InGa5Se6 (space group Cm), freestanding sheet, 2 ML; HSE06@PBE (remark: doubtful); electron affinity 3.68 eV
InGaAl4P6 (space group C222), neutral Li_i center, 24-atom cell, chemical potentials of the pure elements; PBE+D3(BJ) (remark: doubtful: it includes the strain energy of another functional's geometry); formation energy 0.30 eV
ZrSnS4 (space group P2/m); PBE+D3(BJ); lattice constant a 5.748 Å; lattice constant b 3.640 Å; lattice constant c 6.401 Å; density 4.195 g/cm³; mean distance to the nearest neighbour 2.556 Å; mean distance from Sn to its 6 nearest neighbours 2.585 Å
B2 RuAl (space group Pm-3m); optB88-vdW; density of states within about 0.4 eV of the Fermi level 0.690 states/eV per atom
NbRu2Al (space group Fm-3m); DFT-PBEsol; density of states within about 0.4 eV of the Fermi level 0.123 states/eV per atom
Fe4PbAs (space group P4mm); DFT-PBEsol; lattice constant a 3.829 Å; lattice constant c 6.024 Å; density 9.504 g/cm³; mean distance to the nearest neighbour 2.460 Å; mean distance from Pb to its 9 nearest neighbours 2.735 Å
BN (space group P-6m2), freestanding sheet, 2 ML; vdW-DF-cx (remark: doubtful); electron affinity 1.73 eV [experimental value: BN (cubic, F-43m): electron affinity -0.3 eV]
Ti2HgSn (1 1 0) (space group Pmmm), thickness t = 9.7 Å; PET-OMat-S (machine-learned potential); surface energy 0.94 J/m2
ordered Mg0.5Zn0.5O (space group R-3m), neutral V_Mg center, 28-atom cell, chemical potentials of the pure elements; MACE-MPA-0+D3(BJ) (machine-learned potential); formation energy 6.54 eV
ordered Sn0.5Ge0.5O2 (space group Cmmm), neutral V_O center (next to 1 Ge and 2 Sn), 24 atoms/cell; DFT-PBE; mean outward shift of the defect site's first shell of neighbours -0.085 Å; largest shift of a host atom 0.180 Å
Pt6GeSi2 (space group P-6); DFT-PBEsol; volume 14.6 Å³/atom
Cu2NI (space group C2), (100) surface, 7.0 Å film; DFT-PBEsol; surface energy 0.41 J/m2
KNO3 (space group R3m), (11-20) surface, 11.0 Å film; revTPSS; calculated smallest direct gap 3.329 eV
zinc-blende BP (1 1 0) (space group F-43m), thickness t = 8.0 Å; DFT-HSE06; electron affinity 4.83 eV
Mg3SeTe2 (space group I-4m2), neutral V_Mg center (next to 2 Se and 2 Te), 30-atom cell, chemical potentials of the pure elements; PBE+D4 (remark: doubtful: it includes the strain energy of another functional's geometry); formation energy 4.28 eV
AlN (space group F-43m); DFT-PBE; shear modulus (Hill average) 120.6 GPa; Young's modulus (Hill average) 299.8 GPa; elastic constant C11 283.1 GPa; elastic constant C12 149.9 GPa; elastic constant C44 179.5 GPa; Poisson's ratio (Hill average) 0.243 [experimental value: AlN (P63mc): shear modulus 130 GPa (polycrystal, ultrasonic), Young's modulus 310 GPa (ceramic, 99.8% purity), Poisson's ratio 0.25 (ceramic, 298 K)]